DFT results

Mg5ZnS2Te4 in P3m1, +2.4% biaxial strain in the (0001) plane / DFT-PBEsol (remark: without LO-TO splitting) / ω_max(Γ) 361 cm⁻¹
CaZnGa4O8 in F-43m / DFT-PBEsol / conduction-band effective mass 0.24 mₑ
hexagonal yttrium copper tin sulfide (Y₃CuSnS₇) in P6₃, +1% (0001) biaxial strain / DFT-r2SCAN / E(ε) − E(0) 1.280 meV per atom / average of the two in-plane principal stresses (tension taken as positive) 0.958 GPa
Nb2V2CN3 in Pm / DFT-PBEsol / volume per atom 10 Å³ per atom
tetragonal W-Pd-In compound WPd₃In₂ in P4/mmm / SCAN+rVV10 / formation energy -0.2 eV/atom
tetragonal scheelite LuNbO₄, -0.5% (001) biaxial strain / DFT-r2SCAN / εzz (z normal to the (001) plane) 0.318 %
tetragonal Sc-Hf-Zn-Cd compound ScHfZnCd in P4mm / DFT-PBEsol / B0 96 GPa
tetragonal TaTi₃C₂N₂ in P4/mmm / SevenNet-0 (machine-learned potential) / formation energy -1.3 eV/atom
tetragonal zinc gallium tin arsenide (ZnGa₂SnAs₄) in I4̄2m, lattice parameters set to CdGa₂SnAs₄ values / DFT-HSE06 / computed bandgap 0.6 eV
rhombohedral HgAl₄Sb₄S in R3m / DFT-r2SCAN / frequency of the lowest Γ-point optical mode (negative values denote imaginary frequencies) 21.27 cm⁻¹
tetragonal barium copper oxide (BaCu₂O₂) in I4₁/amd / DFT-PBEsol (remark: without LO-TO splitting) / ω_max(Γ) 610 cm⁻¹
monoclinic Ti-Ag-Al compound Ti₂AgAl₃ in P2/m / DFT-r2SCAN / volume per atom 16 Å³ per atom
tetragonal Au-Cu compound Au₂Cu₃ in I4/mmm, under 6 GPa / OFR2 / volume per atom 13 Å³ per atom
tetragonal InAl₂BN₄ in P4̄2m, +3% (001) biaxial strain / DFT-r2SCAN / volume per atom 11 Å³ per atom
hexagonal lithium tantalum telluride (LiTaTe₂) in P6₃/mmc / LAK / formation energy -0.5 eV/atom
monoclinic lutetium yttrium oxide (LuYO₃) in P2₁/m / DFT-PBEsol / volume per atom 16 Å³ per atom
SnTiSe2Te2 in P3m1 / r²SCAN+SOC (remark: doubtful: it includes the strain energy of another functional's geometry) / formation energy -0.6 eV/atom
trigonal Sr-La-Ag-Ga compound SrLaAg₂Ga₂ in P3̄m1 / r²SCAN+SOC / electronic DOS in a window of about ±0.2 eV centered on the Fermi energy 0.887 states/eV per atom
hexagonal titanium tantalum aluminum carbide (Ti₆TaAlC₄) in P6̄m2 / HISS / volume per atom 13 Å³ per atom
VCuNi in P-6m2 / HISS / computed bandgap 0.0 eV
tetragonal hafnium gallium sulfide (HfGaS) in P4/nmm / PET-OMAD-S (machine-learned potential) / formation energy -1.1 eV/atom
trigonal SrZrSO₆ in P312 / DFT-r2SCAN (remark: doubtful) / reciprocal of the direction-averaged inverse hole effective mass 3.486 mₑ
orthorhombic ordered In₃SbSe₁.₅S₀.₅ in Amm2 / DFT-PBEsol / formation energy -0.3 eV/atom
monoclinic Hf-Zr-Ti-Al compound HfZr₂Ti₃Al₆ in C2/m / DFT-r2SCAN / theoretical density 5.247 g/cm^3 / mean NN distance 2.897 Å / unit cell dimension a 10.14 Å / b 5.816 Å / c lattice constant 7.149 Å / conventional unit-cell parameter β 90.55 degrees
monoclinic W-Ru compound W₇Ru in C2/m / DFT (LDA) / electronic DOS in a window of about ±0.2 eV centered on the Fermi energy 0.749 states/eV per atom
trigonal TiMoS₃Se in P3m1 / r²SCAN+D3(BJ) / computed bandgap 0.0 eV
monoclinic vanadium boride (VB₃) in C2/m / DFT-PBEsol / formation energy -0.6 eV/atom
trigonal ytterbium manganese antimonide (YbMn₂Sb₂) in P3̄m1 / DFT-r2SCAN (remark: not the ground state) / frequency of the lowest Γ-point optical mode (negative values denote imaginary frequencies) 71.08 cm⁻¹
tetragonal Al₂CO in I4̄2d, +2% [100] uniaxial strain / PET-OMAD-S (machine-learned potential) / volume per atom 11 Å³ per atom
tetragonal Ca₄GeS₅ in I4, under 2 GPa / DFT (LDA) / computed minimum vertical band gap 2.124 eV
Mg3CaO4 in Pmmm / DFT-HSE06 / computed bandgap 5.7 eV
full-Heusler ScPd₂Sn, +2% [001] uniaxial strain / rev-vdW-DF2 / volume per atom 18 Å³ per atom [lab value: unstrained ScPd2Sn (Fm-3m): volume = 17.19 Å³/atom (diffraction)]